compound & symmetry & case & functional & result & observed \\
\hline
orthorhombic Sb2Se3 & Pnma & -2% uniaxial strain along [001] & MACE-MPA-0+D3(BJ) (machine-learned potential) & elastic strain energy 1.223 meV atom⁻¹; σ_uniaxial (tensile > 0) -0.722 GPa & - \\
sodium bismuth sulfide (NaBiS2) & R-3m & on the lattice of NaBiSe2 & PBEsol & theoretical electronic band gap 1.19 eV & NaBiS2 (alloy, Fm-3m): band gap = 1.4 eV (nanostructure, optical absorption) \\
Ag4Cu4BiSb3 & P-43m & - & PBEsol & mean atomic volume 19.3 Å³ per atom & - \\
Rb3LuBr6 & R-3 & - & PBEsol & stiffness matrix element C44 4.24 GPa; frequency of the highest optical mode at Γ in the computed cell 164.9 cm^-1; νH 0.350; longitudinal sound velocity vl (polycrystalline) 2.142 km/s; transverse acoustic velocity vT in polycrystalline form 1.030 km/s; ΘD (elastic) 101.5 K & - \\